First-principles data

crystal	symmetry	system	functional	remark	result	observed
NiSbSn	R-3m	-	r2SCAN	-	DOS within ~0.2 eV of EF 0.483 states/eV per atom	-
zinc-blende SiGe	F-43m	+2% uniaxial strain along [001]	GFN1-xTB (tight binding)	doubtful: the gap is so narrow that the bands may be inverted	mh* (harmonic average over directions) 0.220 m₀	-
ErZrBi	P4/nmm, tetragonal	under 6 GPa pressure	HSE06	-	calculated band gap 0.00 eV	-
ordered SnZnSe0.5Te1.5	P3m1, trigonal	-	rev-vdW-DF2	-	mean atomic volume 34.8 A^3/atom	-
XeC2O4F2	C2/m, monoclinic	-	SCAN+rVV10	-	average electron effective mass 1.95 m₀	-
FeInO4	I41md, tetragonal	-	PBEsol	-	ΔHf -1.18 eV per atom	-
BeMnTe2	I-42d	-	TASK	-	mh* (harmonic average over directions) 0.478 m₀; largest local spin magnetic moment μ_spin 4.422 μB	-
urea phase IV (CH4N2O)	-	under 2 GPa pressure	HSE06+D3(BJ)	-	mean atomic volume 7.5 A^3/atom	-
ordered K0.25Rb0.75LiTe	I4mm, tetragonal	(001)-plane biaxial strain: -0.5%	HSE06	-	calculated direct band gap 3.142 eV; strain energy 0.180 meV per atom; average in-plane stress (σxx + σyy)/2 (tensile > 0) -0.181 GPa	-
CdSiN2	I-42d, tetragonal	(001)-plane biaxial strain: +1.2%	r2SCAN	doubtful	mh* (harmonic average over directions) 1.058 m₀	-
MoSn3Se8	P3m1, trigonal	-	r2SCAN+rVV10	-	ΔHf -0.38 eV per atom	-
ordered HgMn3S3.5Se0.5	P3m1, trigonal	-	r2SCAN	not the ground state	total magnetic moment per atom 1.88 Bohr magnetons per atom	-
lead(II) telluride	Pm-3m, cubic	under 4.5 GPa pressure	r2SCAN+SOC	-	calculated band gap 0.00 eV	PbTe (phase not stated) at ambient pressure: band gap = 0.3 eV (thermal gap from high-temperature conductivity, approximate, intrinsic conductivity slope)
HgInAsSe	R3m, rhombohedral	-	HLE16	doubtful: so small a gap may close between the k-points	optical transition energy (median) 2.842 eV	-
CuAlF6	P-3, trigonal	(0001)-plane biaxial strain: -2.4%	B1WC	doubtful	calculated band gap 3.09 eV	-
TaFeSb	P63mc, hexagonal	-	SevenNet-0 (machine-learned potential)	-	Voigt–Reuss–Hill shear modulus 35.56 GPa; E_Hill 98.90 GPa; elastic stiffness coefficient c11 204.5 GPa; elastic stiffness coefficient c12 144.7 GPa; elastic stiffness coefficient c13 112.9 GPa; elastic stiffness coefficient c33 210.3 GPa	-
C6H3Cl3	C2/c, monoclinic	-	rVV10	-	mean atomic volume 14.1 A^3/atom	-
lanthanum copper oxysulfide	P4/nmm, tetragonal	-	HSE06	-	calculated direct band gap 2.926 eV; mh* (harmonic average over directions) 0.781 m₀	band gap = 3.1 eV (298 K)
L10 FeAu	-	-	PBEsol+DMFT	-	largest screened d-shell local moment in the paramagnetic phase 2.708 μB; highest instantaneous on-site magnetic moment of the d electrons 2.834 μB	-
LaPS	Pnma, orthorhombic	uniaxial strain ε = +1.5% along [100]	PET-MAD-S 1.6 (machine-learned potential)	-	strain energy 1.712 meV per atom; uniaxial stress (tension positive) 1.524 GPa	-
ScBiS2	C2/c	-	PBEsol	-	ΔHf -1.29 eV per atom	-
Mn3Rh	P-4m2, tetragonal	-	PBEsol	doubtful	length of lattice vector c 3.644 Å	-
Rb2NaLaF6	I4/m, tetragonal	-	TASK	doubtful	mh* (harmonic average over directions) 6.344 m₀	-
Ba2YbTaO6	Fm-3m	-	PET-OMat-S (machine-learned potential)	-	mean atomic volume 15.1 A^3/atom	volume = 14.77 Å³/atom (diffraction)